{"compound": "Mg3Ta2O8", "space_group": "R-3m", "method": "HSE06+BSE", "binding energy of the lowest direct exciton [eV]": 1.429, "energy of the lowest bright exciton [eV]": 4.991, "refractive index at 589 nm with excitons": 1.904}
{"compound": "ZrTaNb2N4", "space_group": "#156", "method": "DFT-r2SCAN", "volume [Å³ per atom]": 11}
{"compound": "BaPb2O3", "space_group": "#74", "method": "DFT-PBEsol", "remark": "doubtful", "mean electron effective mass [electron masses]": 0.65}
{"compound": "O1-nickel dioxide", "space_group": "#164", "system": "+4.5% [11-20]/[0001] shear strain", "method": "LDA+U", "remark": "doubtful: it relaxed to a cell whose proportions differ from the given one's by over 8%", "energy relative to the unstrained cell [meV/atom]": 1.134, "shear stress [GPa]": 0.899}
{"compound": "Zn2Hg2SeTe3", "space_group": "P3m1", "method": "DFT (LDA)", "bulk modulus [GPa]": 52}
{"compound": "TiGe3C4", "space_group": "#156", "method": "PET-MAD-S 1.6 (machine-learned potential)", "formation energy [eV per atom]": 0.2}
{"compound": "AuCu", "space_group": "#51", "method": "OFR2", "remark": "doubtful: it includes the strain energy of another functional's geometry", "energy relative to the I41/amd structure [meV/atom]": -17.90}
{"compound": "Ti2ZnN", "space_group": "#194", "system": "ε_[1-100] = -1.2%, uniaxial", "method": "r2SCAN+rVV10", "volume [Å³ per atom]": 13}
{"compound": "LaAlSn", "space_group": "#187", "method": "vdW-DF3-opt1", "density of states within about 0.2 eV of the Fermi level [states/eV per atom]": 0.226}
{"compound": "ThSe2Cl2", "space_group": "#12", "method": "DD-r2SCANH", "computed band gap [eV]": 2.6}
{"compound": "alpha-Bi2SeO5", "space_group": "Aem2", "system": "+0.8% uniaxial strain along [001]", "method": "r2SCAN+D3(BJ)", "longest distance from Bi to its first shell of neighbours [Å]": 2.256, "mean transverse strain [%]": -0.245}
{"compound": "magnesium aluminate (MgAl2O4)", "space_group": "#63", "method": "OFR2", "volume [Å³ per atom]": 9, "expt.": "MgAl2O4 (Fd-3m): volume = 9.87 Å³/atom (diffraction)"}
{"compound": "Ca3SbIBr2", "space_group": "#123", "method": "DFT-HSE06", "computed smallest direct gap [eV]": 2.240, "hole mass (harmonic mean over directions) [m_e]": 0.345, "shear modulus (Hill average) [GPa]": 19.63, "Young's modulus (Hill average) [GPa]": 48.50, "elastic constant C11 [GPa]": 68.61, "elastic constant C12 [GPa]": 9.35}
{"compound": "IrPd3", "space_group": "I4/mmm", "method": "DFT (LDA)", "density of states within about 0.2 eV of the Fermi level [states/eV per atom]": 1.698, "mean Fermi velocity [10⁵ m/s]": 2.623}
{"compound": "Ba6S5Te", "space_group": "C2/m", "method": "DFT-PBEsol", "formation energy [eV per atom]": -2.1}
{"compound": "AsSeI", "space_group": "#11", "method": "DFT-r2SCAN", "remark": "doubtful: it includes the strain energy of another functional's geometry", "formation energy [eV per atom]": -0.3}